Simulation summary

tetragonal thorium diantimonide (P4/nmm); r2SCAN+rVV10; bulk modulus: 80 GPa
BaRhIn (P21/c); r²SCAN; bulk modulus: 32 GPa
tetragonal Cu3Ag2 (P4/nmm); r²SCAN; bulk modulus: 128 GPa
rhombohedral CaSnN2 (R-3m); r²SCAN; bulk modulus: 158 GPa
hexagonal Ti6NiGa2 (P-62m); r²SCAN; bulk modulus: 128 GPa
tetragonal Sr2RhIr3Ge4 (P-4m2); r²SCAN; bulk modulus: 132 GPa
monoclinic C12H13NOS (P21); r2SCAN+rVV10; bulk modulus: 10 GPa
triclinic KPbO2 (P-1); r²SCAN; bulk modulus: 37 GPa
CaGa2Al2 (I4/mmm); r²SCAN; bulk modulus: 66 GPa
tetragonal Cu2Al (I4/mmm); r²SCAN; bulk modulus: 148 GPa
monoclinic calcium superoxide (P2/m); r2SCAN+rVV10; bulk modulus: 40 GPa
tetragonal ordered Mg0.5Zn0.5Zr2 (P4/mmm); r²SCAN; bulk modulus: 79 GPa
hexagonal Hf2Zr2Al3 (P6/mmm); r²SCAN; bulk modulus: 116 GPa
maxwellite (NaFe(AsO4)F); r2SCAN+U; bulk modulus: 84 GPa
tetragonal Ti2VPtN (P4/mmm); r²SCAN; bulk modulus: 218 GPa
tetragonal ZrNi9Sb2 (P4/mmm); r²SCAN; bulk modulus: 187 GPa
orthorhombic lead pyroantimonate (Ima2); r²SCAN; bulk modulus: 127 GPa
orthorhombic K2NaAlP2 (Ibam); r2SCAN+rVV10; bulk modulus: 30 GPa
SrCaCrF7 (Pnma); r2SCAN+U; bulk modulus: 69 GPa
monoclinic Ca(OH)I (C2/m); r2SCAN+rVV10; bulk modulus: 31 GPa
tetragonal La4Ga2O (I4/mmm); r²SCAN; bulk modulus: 59 GPa
tetragonal Pt2CuIn (P4/mmm); r²SCAN; bulk modulus: 190 GPa
monoclinic Y2NiRh (P21/m); r²SCAN; bulk modulus: 90 GPa
brannerite-type zinc metavanadate; r²SCAN; bulk modulus: 61 GPa [lab value: bulk modulus 129 GPa (monoclinic ambient phase, 300 K, high-pressure synchrotron powder XRD)]
orthorhombic MgMn3Se4 (Pmn21); r2SCAN+rVV10; bulk modulus: 54 GPa
tetragonal Sr2MnRh4Sn3 (P-4m2); r²SCAN; bulk modulus: 99 GPa
triclinic KFeH4P4O14 (P-1); r2SCAN+U+rVV10; bulk modulus: 41 GPa
RhIr (C2/m); r²SCAN; bulk modulus: 330 GPa
monoclinic Ti5Rh6In (P2/m); r²SCAN; bulk modulus: 197 GPa
tetragonal Ba2MgAl7 (P-4m2); r²SCAN; bulk modulus: 51 GPa
rhombohedral Sr3Zn7Al2 (R-3m); r²SCAN; bulk modulus: 52 GPa
tetragonal FeAlGe (P42/mmc); r²SCAN; bulk modulus: 104 GPa